{"formula": "strontium zinc oxide", "sg": "P3m1, #156", "case": "at a pressure of 0.5 GPa", "xc": "HSE06@PBE", "computed bandgap energy [eV]": 2.72, "expt.": "SrZnO2 (Pnma): band gap = 3.95 eV (nanostructure, optical absorption edge)"}
{"formula": "In6Te7", "sg": "P21/m", "case": "at 4 GPa", "xc": "PBEsol0", "computed bandgap energy [eV]": 0.00}
{"formula": "Zr2Ti2Hf3Si5", "sg": "C2", "case": "at 4.5 GPa", "xc": "PW91", "DOS within ~0.4 eV of E_F [states/eV per atom]": 0.691}
{"formula": "ZrTiVSi3", "sg": "Amm2", "case": "+0.75% shear strain between [001] and [010]", "xc": "GGA-PBE", "DOS within ~0.2 eV of E_F [states/eV per atom]": 0.475}
{"formula": "α-chromium", "xc": "MEAM (force field)", "longitudinal acoustic velocity (polycrystalline average) [km/s]": 7.032, "isotropic aggregate V_S [km/s]": 4.149, "Debye characteristic temperature from elastic data [K]": 598.5, "expt.": "longitudinal speed of sound = 6.61 km/s (at 293 K), transverse speed of sound = 4.076 km/s (cubic, 0 K), Debye temperature = 630 K (low-temperature value)"}
{"formula": "In2AlN3 (indium aluminum nitride)", "sg": "P-3m1, #164", "case": "at a pressure of 4 GPa", "xc": "LDA", "volume per atom [Å³ per atom]": 10.6}
{"formula": "Lu4OS5", "sg": "Cm, #8", "xc": "GGA-PBEsol", "conduction-band effective mass [mₑ]": 0.45}
{"formula": "MoAl2", "sg": "I4/mmm", "xc": "vdW-DF-C09", "volume per atom [Å³ per atom]": 15.3}
{"formula": "Y3Al5N8 (yttrium aluminum nitride)", "sg": "Cmm2, #35", "xc": "LDA", "conduction-band effective mass [mₑ]": 0.41}
{"formula": "Cu2CdSnO4", "sg": "C2/m", "xc": "MACE-MPA-0+D3(BJ) (machine-learned potential)", "remark": "without LO-TO splitting", "highest phonon wavenumber at q = 0 (without LO–TO splitting) [1/cm]": 603}
{"formula": "CoNi2Cu intermetallic", "sg": "R3m, #160", "xc": "PET-OMat-S (machine-learned potential)", "remark": "without LO-TO splitting", "highest phonon wavenumber at q = 0 (without LO–TO splitting) [1/cm]": 293}
{"formula": "CV2", "sg": "P-3m1", "case": "+2.25% biaxial strain in the (0001) plane, other dimensions held", "xc": "MACE-MPA-0 (machine-learned potential)", "remark": "without LO-TO splitting", "highest phonon wavenumber at q = 0 (without LO–TO splitting) [1/cm]": 524}
{"formula": "Ni2In-type Mn2Sn", "case": "uniaxially strained by +1% along [1-100]", "xc": "GGA-PBE", "remark": "doubtful", "cell parameter along the c axis [angstrom]": 5.469, "avg. NN distance r_NN [angstrom]": 2.645, "expt.": "unstrained Mn2Sn (filled NiAs (B8) type, P63/mmc): a = 4.385, c = 5.504 Å (Mn-saturated at 475 C, X-ray diffraction)"}
{"formula": "Ni4Cu5Sn3", "sg": "P3m1", "xc": "LAK", "remark": "doubtful: it includes the strain energy of another functional's geometry", "enthalpy of formation [eV per atom]": 0.08}
{"formula": "indium arsenide", "case": "-1.6% equibiaxial strain in (001)", "xc": "PBE0", "computed bandgap energy [eV]": 0.49, "expt.": "unstrained InAs (cubic, F-43m): band gap = 0.35 eV (293 K)"}
{"formula": "ordered Al0.75In0.25N", "sg": "Pm-3m, #221", "case": "uniaxially strained by -2% along [110]", "xc": "SCAN", "conduction-band effective mass [mₑ]": 0.36}
{"formula": "MgZnSn2O6 (magnesium zinc tin oxide)", "sg": "R3, #146", "xc": "HSE06@PBE", "computed bandgap energy [eV]": 3.21}
{"formula": "IMg2P", "sg": "R3m, #160", "xc": "PBEsol+D3(BJ)", "volume per atom [Å³ per atom]": 28.1}
{"formula": "Fe3Co2Ni", "sg": "Cmmm", "case": "-2% biaxial strain in the (001) plane", "xc": "EAM (force field)", "remark": "doubtful: it relaxed to a cell whose proportions differ from the given one's by over 8%", "volume per atom [Å³ per atom]": 11.3}
{"formula": "Li6Hf2Se7 (lithium hafnium selenide)", "sg": "C2/c, #15", "xc": "SevenNet-0 (machine-learned potential)", "G_Hill [GPa]": 20.05, "aggregate Young's modulus Y (VRH) [GPa]": 50.93, "Poisson's ratio (Voigt–Reuss–Hill average)": 0.270, "longitudinal acoustic velocity (polycrystalline average) [km/s]": 3.608, "isotropic aggregate V_S [km/s]": 2.026, "Debye characteristic temperature from elastic data [K]": 241.2}
{"formula": "RbTlF4 (rubidium thallium fluoride)", "sg": "P4/mbm, #127", "xc": "GGA-PBE", "enthalpy of formation [eV per atom]": -2.15}
{"formula": "Hf2ZrNb2N5 (hafnium zirconium niobium nitride)", "sg": "R3m, #160", "xc": "GGA-PBEsol", "computed bandgap energy [eV]": 0.00}
{"formula": "ZnSnCl6", "case": "sheet", "xc": "GGA-PBEsol", "conduction-band effective mass [mₑ]": 1.54}
{"formula": "VNbO4", "sg": "Cmmm", "xc": "GGA-PBEsol", "cell parameter a [angstrom]": 6.568, "cell length b [angstrom]": 6.659, "cell parameter along the c axis [angstrom]": 2.955, "density [g/cm3]": 5.340, "avg. NN distance r_NN [angstrom]": 1.972}